First-principles data

* K$_{2}$LiSi$_{4}$As$_{5}$Te$_{2}$ [Cmc2$_{1}$]: LDA enthalpy of formation -0.3 eV/atom
* Ca$_{2}$N [R$\bar{3}$m]: optB86b-vdW enthalpy of formation -0.9 eV/atom
* ScZrTiB$_{6}$ [P$\bar{6}$m2]: r2SCAN enthalpy of formation -1.0 eV/atom
* Lu3Sc4MgIr8 [Pmmm]: r2SCAN enthalpy of formation -1.0 eV/atom
* CrTiTaO$_{6}$ [P4$_{2}$nm]: r2SCAN+U enthalpy of formation -3.0 eV/atom
* SrTa$_{2}$O$_{6}$ [Pnma]: r2SCAN enthalpy of formation -3.3 eV/atom
* Pb$_{9}$Mn$_{3}$O$_{16}$ [P$\bar{4}$n2]: r2SCAN+U enthalpy of formation -1.5 eV/atom
* chalcopyrite MgSiP2 [I-42d]: r2SCAN+rVV10 enthalpy of formation -0.5 eV/atom
* ordered MnGe$_{0.25}$Si$_{0.75}$ [Pm]: r2SCAN enthalpy of formation -0.2 eV/atom
* MgTaC$_{2}$ [R$\bar{3}$m]: r2SCAN enthalpy of formation 0.0 eV/atom
* Rb$_{4}$LiSn$_{8}$TeBr$_{19}$ [P1]: HSEsol enthalpy of formation -1.1 eV/atom
* SmB3O6 [C2/c]: r2SCAN enthalpy of formation -3.0 eV/atom
* NaInTe2 [I-42d]: r2SCAN+rVV10 enthalpy of formation -0.7 eV/atom
* BeIn$_{2}$GeN$_{4}$ [I$\bar{4}$]: r2SCAN+rVV10 enthalpy of formation -0.4 eV/atom
* SrSi$_{2}$ [P$\bar{3}$m1]: r2SCAN+rVV10 enthalpy of formation -0.4 eV/atom; vs experiment: SrSi2 (I41/amd): formation enthalpy -120.9 kJ/mol (298 K, Knudsen effusion mass spectrometry and weight loss)
* V$_{2}$GaN MAX phase: r2SCAN enthalpy of formation -0.9 eV/atom
* K$_{6}$Ca$_{4}$Mn$_{10}$Sn$_{3}$Sb$_{7}$ [P4mm]: r2SCAN enthalpy of formation -0.6 eV/atom
* Na2AgPO4 [Pmn21]: HSE06 enthalpy of formation -1.9 eV/atom
* NaNi2O4 [P21/m]: r2SCAN+U enthalpy of formation -1.2 eV/atom
* Ti$_{3}$Po$_{2}$O$_{10}$ [Pbcn]: HSE06 enthalpy of formation -2.3 eV/atom
* Ba$_{3}$BN$_{3}$ [Pmma]: r2SCAN enthalpy of formation -1.0 eV/atom
* ordered In$_{0.5}$Al$_{0.5}$O [Fd$\bar{3}$m]: r2SCAN enthalpy of formation -2.2 eV/atom
* LuAu$_{3}$In$_{2}$ [P$\bar{3}$m1]: r2SCAN enthalpy of formation -0.5 eV/atom
* sodium holmium fluoride Na2HoF5 [C222, No. 21]: r2SCAN enthalpy of formation -3.7 eV/atom
* Ba$_{2}$CuTaO$_{6}$ [Fm$\bar{3}$m]: r2SCAN+U enthalpy of formation -2.7 eV/atom
* K$_{6}$NaGeO$_{3}$(PO$_{4}$)S [P2$_{1}$]: HSE06 enthalpy of formation -1.8 eV/atom
* CuGe$_{2}$O$_{5}$ [Pmc2$_{1}$]: HSE06 enthalpy of formation -1.4 eV/atom
* MgSi$_{2}$As$_{2}$Br$_{2}$ [R$\bar{3}$m]: r2SCAN+rVV10 enthalpy of formation -0.8 eV/atom
* Bi$_{2}$PTeI [R3m]: rev-vdW-DF2 enthalpy of formation -0.2 eV/atom
* W$_{6}$Fe$_{7}$ [R$\bar{3}$m]: r2SCAN enthalpy of formation 0.1 eV/atom
* Zr$_{4}$BeSiB$_{6}$ [P$\bar{6}$m2]: r2SCAN enthalpy of formation -0.8 eV/atom
* Co$_{3}$Al$_{2}$Ge$_{2}$ [R$\bar{3}$m]: r2SCAN enthalpy of formation -0.3 eV/atom